DFT results

According to r²SCAN, the (111) surface of Cs2TeI6 (Fm-3m) (6.7 Å film) has a γ_surf of 0.07 J/m2.
At the GGA-PBEsol level, trigonal ordered CuIn0.5Ga0.5O2 (P-3m1, No. 164) shows a lowest optical-branch frequency at the BZ center (negative for an imaginary mode) of 39.91 cm-1.
At the GGA-PBE level, the (11-20) surface plane of rhombohedral magnesium silicon nitride (MgSiN2) (R3m, No. 160) (d_slab = 7.7 Å) shows an ionisation energy of 4.82 eV.
At the SCC-DFTB (tight binding) level, a neutral V_Ag center in fcc elemental silver (relative to the pure elements, supercell of 27 atoms) shows an energy of formation of 1.35 eV. As measured, Ag (Fm-3m) has a vacancy formation energy of 1.1 eV (monovacancy).
At the r²SCAN level, the (11-20) surface plane of 2H-Si0.5Ge0.5 (slab thickness 3.9 Å, H-passivated) shows a computed band gap E_g of 3.29 eV. Measurements on Si0.5Ge0.5 (alloy, amorphous) find an optical gap of 1.45 eV (film, hydrogenated a-Si,Ge:H, about 50 at.% Ge, glow discharge, Tauc plot).
According to GGA-PBE, a Ge_Ga center (next to 3 As and 1 P) in CuPt-ordered GaP0.5As0.5 (substitution level 1/14) has a unit-cell edge length a of 3.995 Å, a cell length c of 19.58 Å, a ⟨d⟩ from the doped site to its 4 NNs of 2.478 Å and a change in cell volume per atom of 1.298 %.
According to GGA-PBEsol, orthorhombic TiZrNbN3 (Fmm2, No. 42) has a unit-cell edge length a of 4.393 Å, a unit cell dimension b of 4.394 Å, a cell length c of 13.15 Å, a density of 7.171 g/cm³, a mean nearest-neighbor separation of 2.131 Å and a mean interatomic distance between titanium and its 6 nearest neighbouring atoms of 2.181 Å.
According to GGA-PBE, a neutral V_Zr center in trigonal HfZrTiN3 (P3m1, No. 156) (calculated in a cell of 24 atoms) has an average DOS within approximately ±0.4 eV of the Fermi level of 0.323 states/eV per atom.
According to GGA-PBE, the (100) surface plane of tetragonal ZrCuInBi (P4/nmm, No. 129) (d_slab = 6.3 Å) has an average DOS within approximately ±0.2 eV of the Fermi level of 0.629 states/eV per atom.
According to GGA-PBE, Ru3Rh4 (C2/m) has a min. internuclear distance of 2.636 Å.
At the GGA-PBEsol level, zincblende zinc(II) sulfide shows a volume of 19.2 Å³/atom. Experiment gives it a volume of 19.78 Å³/atom (diffraction).
At the SevenNet-l3i5 (machine-learned potential) level, monoclinic ordered RbCd4As0.5P2.5 (P2/m, No. 10) shows a heat of formation of -0.21 eV/atom.
At the MACE-MPA-0 (machine-learned potential) level, a neutral B_i center in orthorhombic ordered W0.5Mo0.5Si2 (Pmmn, No. 59) (relative to the pure elements, supercell of 24 atoms) shows an energy of formation of 2.30 eV.
According to r²SCAN, an Al_Sn center (next to 3 Ge and 1 Si) in trigonal Sn2SiGe3 (P3m1, No. 156) (substitution level 1/8) has an average DOS within approximately ±0.4 eV of the Fermi level of 0.139 states/eV per atom.
At the GGA-PBEsol level, triclinic LaScTa2O8 (P1, No. 1) shows a unit-cell edge length a of 3.892 Å, a unit cell dimension b of 5.487 Å and a cell length c of 7.731 Å.
At the rev-vdW-DF2 level, orthorhombic ordered W0.5Mo0.5Te2 (Pmn21, No. 31) shows an average DOS within approximately ±0.4 eV of the Fermi level of 0.318 states/eV per atom.